Within PBE, rocksalt GaN (001) [Fm-3m] (t_film = 6.3 Å) is found to have a calculated energy gap of 0.00 eV. In the lab, bulk GaN (hexagonal, P63mc) shows a band gap of 3.44 eV (298 K). Within PBE+D3, α-Ga2O3 (0001) [R-3c] (t_film = 9.0 Å) is found to have a calculated Eg (direct) of 2.953 eV. Experiment gives bulk Ga2O3 (corundum, R-3c) a smallest direct gap of 5.32 eV. The (001) surface of rock-salt InN [Fm-3m] (13.9 Å film) was studied in MS2 (remark: doubtful), where its electronic DOS in a window of about ±0.2 eV centered on the Fermi energy equals 0.036 states/eV per atom. Pb substituting for Ta in NbTaC2 [P4/mmm] (1 in 8) was studied in PBE, where its electronic DOS in a window of about ±0.4 eV centered on the Fermi energy equals 0.351 states/eV per atom. A two-dimensional (2D) nanosheet of 4H-SnS2 [P63mc] (1 monolayer) was studied in PBEsol+D3(BJ), where its calculated Eg (direct) equals 1.830 eV. In the lab, bulk SnS2 (P-3m1) shows a smallest direct gap of 2.88 eV (optical measurement). Within PBEsol, MnS2 [Fd-3m] is found to have a net magnetization of 0.94 Bohr magnetons per atom. The (100) surface of Al3P2As [Imm2] (7.8 Å film) was studied in PBE+D3(BJ), where its electron affinity equals 4.35 eV. Within PBEsol, a two-dimensional (2D) nanosheet of GaAlZnP2I2 is found to have a calculated energy gap of 1.76 eV. Within LDA, Mo2AsP (010) [Pmc21] (t_film = 19.2 Å) is found to have an E_vac − EF of 3.84 eV. Within PBEsol, the (0001) surface of β-Si3N4 [P63/m] (7.3 Å film) is found to have a VBM depth below vacuum of 5.82 eV. Within MS2, carrollite (Co2CuS4) (remark: doubtful: it includes the strain energy of another functional's geometry) is found to have a formation energy from the elements of -0.58 eV/atom. Within r2SCAN, V2ZrCN2 (11-20) [P3m1] (t_film = 6.1 Å) is found to have an E_vac − EF of 3.43 eV. The (010) surface of iridium nickel silicide (IrNiSi2) [Pmc21] (t_film = 17.9 Å) was studied in PBE, where its mean NN distance equals 2.334 angstrom, its z_max − z_min of the slab's atomic positions equals 16.77 angstrom and its smallest interatomic separation equals 2.310 angstrom. Within HSE06, the (11-20) surface of cadmium mercury telluride (CdHgTe2) [P3m1] (t_film = 4.6 Å) is found to have a calculated energy gap of 2.60 eV. Sr6Mg11AlSb12 [P31m] was studied in PBEsol, where its unit cell dimension a equals 8.156 angstrom and its c lattice constant equals 15.38 angstrom. Within PBE, the (110) surface of Rb4HCl3 [P4/mmm] (9.7 Å film) (remark: doubtful: it includes the strain energy of another functional's geometry) is found to have a surface energy γ of 0.09 J/m^2.